BaNi2P2O8 (R-3): theory against experiment

Lattice constant c: expt.: 23.22 Å (4.2 K); 23.302 Å (173 K, diffraction); 23.273 Å (diffraction) | calculated: PBE+U 23.64 Å; GGA-PBEsol 23.24 Å; r²SCAN 23.36 Å
Volume: expt.: 11.98 Å³/atom (173 K, diffraction) | calculated: r2SCAN+U 12 Å³/atom; CHGNet 0.3.0 (machine-learned potential) 12.6 Å³/atom; PBE+U 12.34 Å³/atom; GGA-PBE 12.4 Å³/atom; r²SCAN 11.91 Å³/atom; SevenNet-0 (machine-learned potential) 12.54 Å³/atom; GGA-PBEsol 11.73 Å³/atom
Néel temperature: expt.: 23.5 K (single crystal, elastic neutron scattering); 23.6 K (neutron scattering) | calculated: r2SCAN+U 11 K
Lattice constant a: expt.: 4.811 Å (173 K, diffraction) | calculated: r²SCAN 4.792 Å; GGA-PBEsol 4.768 Å; PBE+U 4.849 Å